Simulation summary

Mg$_2$PtAg$_3$O$_6$ (space group C2/m) was studied in MACE-MPA-0 (machine-learned potential), where its lowest q = 0 optical phonon frequency ν$_{opt}$ (minus sign if imaginary) equals 68.07 cm^-1.
Within HSE06, a neutral vacancy on the La sublattice in Ba$_3$MgLa$_3$Se$_8$ (space group R$\bar{3}$m) (30-atom supercell, referenced to the pure elements) (remark: doubtful: it includes the strain energy of another functional's geometry) is found to have an energy of formation of 5.09 eV.
Na$_2$IrO$_4$ (space group C2/m) was studied in MACE-MPA-0 (machine-learned potential), where its incompressibility equals 63 GPa.
AuSnSb (space group F-43m) was studied in HSE06 (remark: doubtful), where its near-Fermi-level density of states (DOS, window half-width ≈ 0.4 eV) equals 0.419 states/eV per atom.
Within SevenNet-l3i5 (machine-learned potential), Y3Mg2Ga (space group C2/m) is found to have an atomic volume of 25.5 A^3/atom.
An ultrathin sheet of Sn$_4$Ge$_4$Se$_5$Te$_3$ (space group Pm) (layer count 1) was studied in r²SCAN+rVV10 (remark: doubtful), where its E$_{vac}$ − E$_{CBM}$ equals 3.61 eV.
Within MACE-MPA-0+D3(BJ) (machine-learned potential), a neutral As vacancy (site 3 of 3) in Ga9NAs8 (space group P31m) (36-atom cell, from the pure elements) is found to have an energy of formation of 2.35 eV.
Neutral vanadium on the Rh site (site 3 of 3) in V$_3$Rh$_5$ (space group Amm2) (32-site supercell, μ_Rh at the Rh-rich limit) was studied in HSE06 (remark: doubtful: it includes the strain energy of another functional's geometry), where its energy of formation equals 2.09 eV.
Fe$_5$CoPt$_4$(110) surface (space group Pmmm) (film 6.5 angstroms in thickness) was studied in PBEsol, where its net magnetization equals 1.78 μ_B/atom.
Ta$_5$Nb$_2$MoC$_8$ (space group C2/m) was studied in PBEsol, where its near-Fermi-level density of states (DOS, window half-width ≈ 0.4 eV) equals 0.332 states/eV per atom.
Within rev-vdW-DF2, Ti substituting for In in delafossite AgInO2 (space group R-3m) (1 in 7) is found to have a calculated widest gap in the density of states around E$_F$ of 0.550 eV and a calculated HOMO-LUMO energy gap ΔE$_{HL}$ of 0.000 eV. In the lab, undoped AgInO2 (3-layer polytype, R-3m) shows a band gap of 2.05 eV (powder, diffuse reflectance).
Neutral Al on the Ca site (18-fold site) in Ca$_2$Al$_3$Si$_4$ (space group P2$_1$) (36-atom supercell, referenced to the pure elements) was studied in r²SCAN-L (remark: doubtful: it includes the strain energy of another functional's geometry), where its energy of formation equals 2.08 eV.
A sheet of SiBiTe3 was studied in r²SCAN, where its E$_{vac}$ − E$_{CBM}$ equals 3.86 eV.
Within PBEsol, a thin film exposing the (10$\bar{1}$0) face of La$_3$IrNi$_2$Zn$_3$ (~12 Å thick, indexed on the ordered crystal's axes, outermost La replaced by Ce) is found to have a workfunction of 2.96 eV.
An ultrathin sheet of MnTa$_2$F$_{12}$ (space group P$\bar{1}$) (layer count 1) was studied in SOGGA, where its maximum local spin moment equals 4.563 μ_B.
Nb substituting for Rh in CsCl-type RhIn (space group Pm-3m) (1 in 16) was studied in LDA, where its near-Fermi-level density of states (DOS, window half-width ≈ 0.4 eV) equals 0.525 states/eV per atom.
MnCo$_2$Ga$_3$(110) surface (space group P4/mmm) (film 7.8 angstroms in thickness) was studied in PBEsol, where its workfunction equals 4.80 eV.
Ga$_5$AlP$_5$Sb (space group Pmm2) was studied in LDA, where its formation energy equals -0.36 eV/atom.
A (0001) film of V (about 11 Å thick, with Mn for the outermost V) was studied in BEEF-vdW, where its near-Fermi-level density of states (DOS, window half-width ≈ 0.2 eV) equals 1.391 states/eV per atom.
Within PET-OMat-S (machine-learned potential), the (001) surface of TlNiO3 (space group Pnma) (5.2 Å film) is found to have a surface energy of 0.81 J/m^2.
Within HSE06, CoNi(001) surface (space group Pnma) (film 9.9 angstroms in thickness) is found to have a calculated E$_{gap}$ of 0.00 eV.
Within r²SCAN+D3(BJ)-ATM, Sb substituting for Se (site 2 of 4) in WMoSSe2Te (space group P3m1) (1 in 12) (remark: doubtful) is found to have a net μ$_{spin}$ per cell of 0.146 μ_B and a maximum local spin moment of 0.021 μ_B.
Within r²SCAN, a neutral vacancy on the Au sublattice (site 2 of 3) in PtAu$_3$ (space group C2/m) (32-site supercell, μ_Pt at the Pt-rich limit) is found to have an energy of formation of 0.90 eV.
Neutral Y on the Bi site in K$_2$YBiS$_4$ (space group P2/m) (32-atom supercell, referenced to the pure elements) was studied in r²SCAN, where its energy of formation equals -5.05 eV.